Computed values

formula  symmetry  case  measured  method  remark  result
intermetallic SrAuAg₂  R3m  -  -  DFT-r2SCAN  -  lattice constant a 4.709 Å; lattice constant c 15.38 Å
intermetallic Ba₃Ag₂Sn₂  C2/m  (010) surface plane, 9.9 Å thick film  -  DFT-r2SCAN  -  work function 2.59 eV
FGaS  Pnnm  nanosheet, layer count 3  -  rVV10  -  mean electron mass 0.30 electron masses
YPt₂Si (yttrium platinum silicide)  Pnma  (100) surface plane, 10.9 Å thick film  -  BLYP  -  work function 4.13 eV
SrCoGe₂ (strontium cobalt germanide)  R3̄m  (112̄0) surface plane, 4.0 Å thick film  -  vdW-DF-cx  -  net moment 0.00 μB per atom
Ga₂SeTe  P3m1  nanosheet, thickness 1 layer  -  DFT (LDA)  doubtful  ionization potential 5.16 eV
Cs2VBr6  Fm-3m  -  -  DFT-r2SCAN  -  lattice constant a 10.74 Å
intermetallic Rh₄Co  I4/m  (110) surface plane, 8.3 Å thick film  -  DFT-HSE06  -  net moment 1.54 μB per atom
IN₃Rb₂  P4/mbm  (100) surface plane, 12.4 Å thick film  -  HISS  -  electron affinity 1.07 eV
intermetallic Y₃Lu₃Ru₄Ni₂  I4/mmm  -  -  PET-OMat-S (machine-learned potential)  -  shear modulus (Hill average) 44.88 GPa; Young's modulus (Hill average) 117.9 GPa; highest zone-centre vibration of the computed cell 192.5 cm⁻¹; energy of mixing from Y3Ru2Ni and Lu3Ru2Ni in the P4/mmm structure 4.864 meV/atom; Poisson's ratio (Hill average) 0.314; longitudinal speed of sound in a polycrystal 4.146 km/s
HfNiAl5  P4/mmm  neutral H interstitial, 28-atom cell  -  DFT-r2SCAN  -  density of states within about 0.4 eV of the Fermi level 0.305 states/eV per atom
Ca3Hf2SnN6  C2/m  -  -  DFT-r2SCAN  -  energy of formation -1.43 eV per atom
Pt7Ag6  R-3m  (10-11) surface, 13.5 Å film  -  DFT (LDA)  -  work function 4.99 eV
Ge₃Si  Pmm2  (010) surface plane, H-capped slab of thickness 6.5 Å  -  mBEEF  -  ionization potential 5.03 eV
intermetallic Pd₃Ni₂  C2/c  neutral Pd vacancy defect (next to 6 Ni and 6 Pd), cell size N_atoms = 30  -  HISS  doubtful: the cells may be in different spin or electronic states, so their differences needn't come from the stated change  density of states within about 0.4 eV of the Fermi level 0.314 states/eV per atom; spin polarisation near the Fermi level -34.72 %; net spin moment of the cell 15.11 μB; largest spin moment on one atom 1.647 μB
L12 Rh₃Ta  -  Ru at the Ta position, 1/8 substitution  -  DFT-r2SCAN  -  lattice constant a 3.857 Å; mean distance from the doped site to its 12 nearest neighbours 2.700 Å; change in volume per atom -0.523 %
intermetallic MgYPd₂  P4/mmm  -  -  DFT-HSE06  -  density of states within about 0.4 eV of the Fermi level 0.338 states/eV per atom
MoSi₂ (molybdenum silicide)  Pnma  (001) surface plane, 8.4 Å thick film  -  DFT-r2SCAN  -  density of states within about 0.2 eV of the Fermi level 0.224 states/eV per atom
InAu2Bi  Pmmn  neutral Au-on-Bi antisite, 32-atom cell  -  DFT-r2SCAN  -  density of states within about 0.4 eV of the Fermi level 0.375 states/eV per atom
intermetallic HfTaNb₆  Amm2  neutral Ta on the Nb site (site 2 of 4), 32-atom supercell, elemental reference states  -  N12  doubtful: it includes the strain energy of another functional's geometry  defect formation energy 0.03 eV
anti-NiAs-type NNb  -  -  volume 10.55 Å³/atom (diffraction)  DFT-r2SCAN  -  volume 10.8 Å³ per atom
intermetallic TiIr₄Zn₂Ga  P4/mmm  neutral Ti vacancy defect, 32-atom supercell, elemental reference states  -  DFT-PBEsol  -  defect formation energy 5.23 eV
TiAl6  C2/m  (100) surface, 9.5 Å film  -  PET-MAD-S 1.6 (machine-learned potential)  -  surface energy 1.10 J/m²
MoS₃SeV  P3m1  neutral Mo vacancy defect (next to 6 S), cell size N_atoms = 36  -  PBEsol+DMFT  -  largest lasting moment of a d shell in the paramagnet 0.507 μB; largest instantaneous moment of a d shell 1.832 μB